{"formula": "Zr6Os7Si5", "sg": "Pmm2", "xc": "GGA-PBE", "formation energy [eV per atom]": -0.7}
{"formula": "AlCrTiC", "sg": "P-6m2", "xc": "r²SCAN", "formation energy [eV per atom]": -0.5}
{"formula": "Sn2Pd", "sg": "Pa-3", "xc": "r²SCAN", "formation energy [eV per atom]": -0.2, "experimental value": "Sn2Pd (I41/acd): formation enthalpy -150 kJ/mol (at 300 K, by direct drop calorimetry)"}
{"formula": "VCr2N3", "sg": "R-3m", "xc": "GGA-PBE", "formation energy [eV per atom]": -0.6}
{"formula": "Na2PdCl6", "sg": "R-3", "xc": "r²SCAN", "formation energy [eV per atom]": -1.3}
{"formula": "Mg2SeI2", "sg": "P-3m1", "xc": "r2SCAN+rVV10", "formation energy [eV per atom]": -1.3}
{"formula": "RhBaK3O5", "sg": "P1", "xc": "r²SCAN", "formation energy [eV per atom]": -1.5}
{"formula": "AuTlS2", "sg": "P3_121", "xc": "r2SCAN+rVV10", "formation energy [eV per atom]": -0.1}
{"formula": "PbFCl-type SrBrF", "xc": "r²SCAN", "formation energy [eV per atom]": -3.4}
{"formula": "Zr2RhLiS6", "sg": "R-3", "xc": "r²SCAN", "formation energy [eV per atom]": -1.4}
{"formula": "AlBO3", "sg": "I-4m2", "xc": "GGA-PBE", "formation energy [eV per atom]": -2.5}
{"formula": "Lu3CaN3", "sg": "Pm-3m", "case": "no spin", "xc": "r²SCAN", "formation energy [eV per atom]": -1.4}
{"formula": "WCr2Si6", "sg": "I4/mmm", "xc": "r²SCAN", "formation energy [eV per atom]": -0.3}
{"formula": "Mn3K4F12", "sg": "I4/mmm", "xc": "r2SCAN+U", "formation energy [eV per atom]": -3.0}
{"formula": "UPd3S4", "sg": "Pm-3n", "xc": "r²SCAN", "formation energy [eV per atom]": -1.0}
{"formula": "Fe2Ra2O5", "sg": "I4/mmm", "xc": "r2SCAN+U", "formation energy [eV per atom]": -2.2}
{"formula": "AlRbCs2Cl6", "sg": "C2/m", "case": "no spin", "xc": "r2SCAN+rVV10", "formation energy [eV per atom]": -2.2}
{"formula": "Cs2KAlF6", "sg": "P-1", "xc": "r²SCAN", "formation energy [eV per atom]": -3.4}
{"formula": "BiXeF7", "sg": "P21/m", "xc": "r2SCAN+D4", "formation energy [eV per atom]": -1.5}
{"formula": "Tl2SbF5", "sg": "Cmcm", "xc": "r²SCAN", "formation energy [eV per atom]": -2.2}
{"formula": "ReOCl3", "sg": "P4_2/mnm", "xc": "r2SCAN+rVV10", "formation energy [eV per atom]": -1.1}
{"formula": "TaAcRa2O6", "sg": "I4/m", "xc": "r2SCANh", "formation energy [eV per atom]": -3.3}
{"formula": "TaOF3", "sg": "I-43m", "xc": "r2SCAN+D4", "formation energy [eV per atom]": -3.3}
{"formula": "GaTlNa2Se4", "sg": "I-4", "xc": "r2SCAN+rVV10", "formation energy [eV per atom]": -0.8}
{"formula": "ArOs2O6", "sg": "Fd-3m", "xc": "r2SCAN+rVV10", "formation energy [eV per atom]": -0.9}
{"formula": "GdRuPO", "sg": "P4/nmm", "xc": "GGA-PBE", "formation energy [eV per atom]": -2.0}
{"formula": "Ir2Te3", "sg": "Pbcn", "xc": "r2SCAN+rVV10", "formation energy [eV per atom]": -0.3}
{"formula": "Zr2HfO6", "sg": "Immm", "xc": "r2SCANh", "formation energy [eV per atom]": -3.7}
{"formula": "CsAs3F10", "sg": "Pm", "xc": "r²SCAN", "formation energy [eV per atom]": -2.4}
{"formula": "H4POBr", "sg": "P1", "xc": "r2SCAN+D4", "formation energy [eV per atom]": -0.5}
{"formula": "SnNi6S2", "sg": "I4mm", "xc": "r²SCAN", "formation energy [eV per atom]": -0.3}
{"formula": "Tc3Ge", "sg": "P6_3/mmc", "xc": "r²SCAN", "formation energy [eV per atom]": 0.1}